DFT results

crystal, symmetry, theory, remark, elastic stiffness constant C33 [GPa], elastic stiffness constant C44 [GPa], elastic stiffness constant C66 [GPa], measured
Y-124 (Ba2Cu4O8Y), -, GGA-PBE, -, 170, 10.8, 49.0, -
antifluorite Na2S, No. 225, vdW-DF3-opt2, -, 56.2, 18.4, 18.4, C44 21.3 GPa (antifluorite)
cubic perovskite F3KMn, No. 221, vdW-DF2, -, 104, 23.8, 23.8, "C44 25.6 GPa (perovskite, single crystal, 298 K, Brillouin light scattering)"
pyrochlore-type La2O7Zr2, -, PBE+D3, -, 270, 88.5, 88.5, -
half-Heusler BiGdPd, -, r2SCAN0, -, 147, 46.7, 46.7, -
hcp Sc, No. 194, BLYP, -, 96.6, 28.7, 30.3, "C33 106.2 GPa (single crystal, 300 K), C44 27.7 GPa (hcp, single crystal, 298 K), C66 29.8 GPa (hcp, 300 K)"
praseodymium ruthenium phosphide PrRu4P12, No. 204, r2SCAN0, -, 346, 125, 125, -
rhombohedral perovskite AlO3Pr, -, r²SCAN, -, 434, 130, 120, -
hexagonal CrH, P63/mmc, HSEsol, -, 179, 76.8, 86.5, -
aluminum tungsten oxide Al2W3O12, No. 60, revPBE, -, 136, 47.2, 36.8, -
lithium gallium oxide LiGaO2, No. 33, vdW-DF3-opt2, -, 158, 48.6, 50.3, -
cubic FeS2, -, AM05, -, 460, 126, 126, "C44 109.4 GPa (pyrite, single crystal, 298 K)"
KAl3(SO4)2(OH)6, R-3m, GGA-PBEsol, -, 71.1, 42.8, 68.8, -
C54 Si2Ti, No. 70, LAK, -, 439, 78.0, 123, -
fluorite O2Th, -, optB88-vdW, -, 355, 73.3, 73.3, "C44 79.48 GPa (fluorite, single crystal, 300 K, time-domain Brillouin scattering)"
α-quartz-type GaAsO4, P3121, revPBE+D3, -, 99.9, 27.6, 16.5, "C33 103.5 GPa (single crystal, Brillouin spectroscopy), C44 30.7 GPa (single crystal, Brillouin spectroscopy), C66 19.2 GPa (experiment quoted from Cambon et al.)"
rutile MgF2, P42/mnm, rev-vdW-DF2, -, 195, 52.8, 93.2, "C33 201 GPa (single crystal), C44 56.4 GPa (tetragonal, single crystal, 298 K), C66 95.5 GPa (tetragonal, single crystal, 298 K)"
gallium phosphide GaP, -, r2SCANh, -, 146, 75.0, 75.0, "C44 70.47 GPa (zincblende, single crystal, 300 K, n-type, 1-8e16 cm-3)"
B1 CTi, -, BLYP, -, 454, 167, 167, "C44 175 GPa (cubic, single crystal, 298 K)"
sphene (CaO5SiTi), No. 15, HSE06+D3, -, 269, 53.7, 72.4, -
AlCCr2 MAX phase, -, LAK, -, 297, 116, 120, -
hercynite (Al2FeO4), -, HSE, -, 274, 125, 125, "C44 133.5 GPa (hercynite, spinel, single crystal, 298 K)"
orthorhombic LaGaO3, Pnma, r²SCAN, -, 334, 104, 96.7, -
rutile F2Ni, -, HSE06+D3, D3 may have made this false, 226, 45.6, 104, "C33 220.8 GPa (300 K, ultrasonic pulse superposition), C44 46.5 GPa (300 K, ultrasonic pulse superposition), C66 99.4 GPa (300 K, ultrasonic pulse superposition)"
Cr3Si, Pm-3n, revPBE, -, 465, 139, 139, "C44 128.7 GPa (single crystal, ultrasonic wave speeds)"
h-LuMnO3, No. 185, DFT-LDA, -, 393, 99.7, 60.6, -
PdH, Fm-3m, LAK, -, 168, 62.6, 62.6, -
thiospinel Cr2S4Zn, -, r²SCAN, -, 145, 55.9, 55.9, -
aluminum nitride AlN, -, GGA-PBEsol, -, 352, 111, 121, "C33 390 GPa (wurtzite, 300 K), C44 120 GPa (wurtzite, 300 K), C66 130 GPa"
FeCr2O4, Fd-3m, HSE, -, 258, 90.9, 90.9, "C44 116.7 GPa (chromite, single crystal, 298 K)"
CdP2Si, No. 122, rev-vdW-DF2, -, 102, 52.9, 49.9, -
Ir, -, revPBE, -, 568, 249, 249, "C44 256 GPa (fcc, 298 K)"